Computed values

- zinc-blende ZnSe [F-43m, No. 216], +1.5% uniaxial strain along [001]: r²SCAN+D3(BJ)-ATM atomic volume 22.5 Å^3/atom; vs experimental value: unstrained ZnSe (F-43m): volume 22.76 Å³/atom (diffraction)
- lithium magnesium platinum antimonide (LiMgPtSb) [F-43m, No. 216]: PET-MAD-S 1.6 (machine-learned potential) atomic volume 16.9 Å^3/atom
- AsFNa2Sr [P4/mmm, No. 123]: HSE06 hybrid DFT atomic volume 21.2 Å^3/atom
- Hf4IrAu [P4/mmm], +3% uniaxial strain along [001]: DFT (PBEsol) atomic volume 19.2 Å^3/atom
- barium vanadium nitride (BaVN2) [P4/nmm, No. 129]: DFT (PBEsol) atomic volume 14.7 Å^3/atom
- Mo-Ni compound MoNi3 [Pmmm, No. 47]: DFT (PBEsol) atomic volume 11.5 Å^3/atom; vs experimental value: MoNi3 (Pmmn): volume 11.90 Å³/atom (diffraction)
- Al3As3InP [Pmm2, No. 25], -3% uniaxial strain along [010]: DFT (PBEsol) atomic volume 23.1 Å^3/atom
- copper antimonide (Cu4Sb) [I4/m, No. 87]: r2SCAN meta-GGA atomic volume 13.8 Å^3/atom
- Pd-Ga compound PdGa [Pnma, No. 62]: HSE06 hybrid DFT atomic volume 15.2 Å^3/atom; vs experimental value: PdGa (P213): volume 14.68 Å³/atom (295 K, diffraction)
- Al2As3In2Sb [Cm, No. 8]: PET-OMat-S (machine-learned potential) atomic volume 27.9 Å^3/atom
- HgIn2Se4 (mercury indium selenide) [P-42m, No. 111]: r²SCAN+D3(BJ) atomic volume 28.7 Å^3/atom; vs experimental value: HgIn2Se4 (I-4): volume 28.00 Å³/atom (diffraction)
- Ag2CdSe3SiTe [Cm, No. 8], +1.5% biaxial strain in the (100) plane: DFT (PBEsol) atomic volume 26.6 Å^3/atom